First-principles data

- V$_2$InO$_6$ (space group C2/m), (001)-plane biaxial strain: +0.75%: hybrid DFT (HSE06) net magnetic moment 0.11 μB/atom
- TaFe$_4$Hg (space group F$\bar{4}$3m): hybrid DFT (HSE06) calculated band gap 0.00 eV
- Hg$_2$Zn$_5$Te$_7$ (space group I$\bar{4}$m2): vdW-DF-cx formation energy -0.25 eV/atom
- NbPt$_3$ (space group I4/mmm), (001)-plane biaxial strain: +1.2%: DFT (r2SCAN) volume 15.8 Å³/atom; vs observed: unstrained NbPt3 (P21/m): volume = 15.35 Å³/atom (diffraction)
- CaO2 (space group Pa-3): DFT (r2SCAN) formation energy -2.14 eV/atom; vs observed: CaO2 (I4/mmm): formation enthalpy = -659.4 kJ/mol (298 K)
- VSn$_2$ (space group P6$_4$22): DFT-PBEsol net magnetic moment 0.14 μB/atom
- Sc$_2$Rh$_4$ZnAl (space group R$\bar{3}$m), with the lattice vectors of Sc$_2$Rh$_4$ZnSn: DFT-PBEsol density of states within about 0.2 eV of the Fermi level 0.341 states/eV per atom, shear modulus (Hill average) 66.91 GPa, Young's modulus (Hill average) 173.2 GPa, elastic constant C11 230.7 GPa, elastic constant C12 97.40 GPa, elastic constant C13 92.99 GPa
- La2YO2 (space group I4/mmm): DFT (r2SCAN) density of states within about 0.2 eV of the Fermi level 1.019 states/eV per atom
- HfCrN (space group P4/nmm), under uniaxial strain of +2% in the [001] direction, other dimensions fixed: rev-vdW-DF2 density of states within about 0.2 eV of the Fermi level 0.518 states/eV per atom
- AuCuIn$_2$Bi$_4$ (space group P3m1), (0001)-plane biaxial strain: -1%: PET-OMat-S (machine-learned potential) volume 28.4 Å³/atom
- Sc$_2$LiGa$_2$ (space group P4/mbm): DFT (r2SCAN) formation energy -0.51 eV/atom
- SrAuSeF (space group P4/nmm): DFT (r2SCAN) lowest optical phonon at the zone centre (negative if imaginary) -80.76 cm⁻¹
- tetradymite-type Sb2SeTe2 (space group R-3m), -3% biaxial strain in the (11-20) plane: rev-vdW-DF2 energy relative to the unstrained cell 14.17 meV/atom, mean in-plane stress, positive in tension -2.631 GPa
- Fe$_2$Pd$_3$Pt$_2$Ni (space group Amm2): DFT-PBEsol net magnetic moment 0.97 μB/atom
- SbTeSe$_3$ (space group P2$_1$/m), external pressure of 3 GPa: r2SCAN+D4 (remark: doubtful: the cell's symmetry or starting geometry may have kept it from a lower structure) density of states within about 0.2 eV of the Fermi level 0.335 states/eV per atom
- Nb$_2$Co$_3$Zn$_2$ (space group R$\bar{3}$m), in the ferromagnetic phase: hybrid DFT (HSE06) calculated band gap 0.00 eV
- Nb$_5$Ir$_7$ (space group Pmm2), (001)-plane biaxial strain: +2.4%: DFT-PBEsol density of states within about 0.4 eV of the Fermi level 0.852 states/eV per atom, energy relative to the unstrained cell 26.43 meV/atom, mean in-plane stress, positive in tension 10.88 GPa
- TaTiSe$_4$ (space group P$\bar{3}$m1): HSE06+D3(BJ) calculated band gap 0.00 eV
- Os$_2$B$_3$ (space group P6$_3$/mmc): DFT-PBEsol (remark: doubtful) elastic constant C13 213.5 GPa
- nevskite (BiSe): vdW-DF3-opt2 volume 29.7 Å³/atom; vs observed: BiSe (Fm-3m): volume = 26.87 Å³/atom (diffraction)
- ScRu$_2$BP (space group Cmcm): MACE-MPA-0 (machine-learned potential) formation energy -0.62 eV/atom
- In$_3$GaPAs$_3$ (space group P3m1), (0001)-plane biaxial strain: +0.75%: DFT (r2SCAN) calculated band gap 0.16 eV
- TaTiRu$_3$Co$_3$ (space group P$\bar{4}$m2): DFT (r2SCAN) formation energy -0.13 eV/atom
- Pd6Ge2Si (space group P-62m): DFT-PBEsol volume 14.4 Å³/atom
- Ti$_2$Mn$_2$Pd$_2$AlGe (space group P$\bar{4}$m2): DFT (r2SCAN) elastic constant C33 225.5 GPa, elastic constant C44 105.5 GPa, Poisson's ratio (Hill average) 0.349, longitudinal speed of sound in a polycrystal 5.871 km/s, transverse speed of sound in a polycrystal 2.824 km/s, elastic Debye temperature 395.7 K
- Hf$_2$RuPdAs$_2$ (space group I$\bar{4}$2d): HLE16 mean electron effective mass 0.16 m_e
- BeHgSn$_2$As$_4$ (space group I$\bar{4}$): MS-PBEl calculated band gap 0.00 eV
- Ga$_2$Al$_2$As$_3$Sb (space group P3m1): DFT (LDA) volume 23.9 Å³/atom
- Fe6BSi2 (space group P-62m): DFT-PBEsol lowest optical phonon at the zone centre (negative if imaginary) 114.2 cm⁻¹
- InAu$_2$Sb (space group P$\bar{1}$): MACE-MPA-0 (machine-learned potential) bulk modulus 68 GPa
- X2-Sc2SiO5 (space group C2/c), +1.5% biaxial strain in the (001) plane: DFT (r2SCAN) longest distance from O to its first shell of neighbours 2.365 Å, strain normal to the (001) plane -2.063 %
- C16H11IO (space group P1): DFT (LDA) hole mass (harmonic mean over directions) 2.525 m_e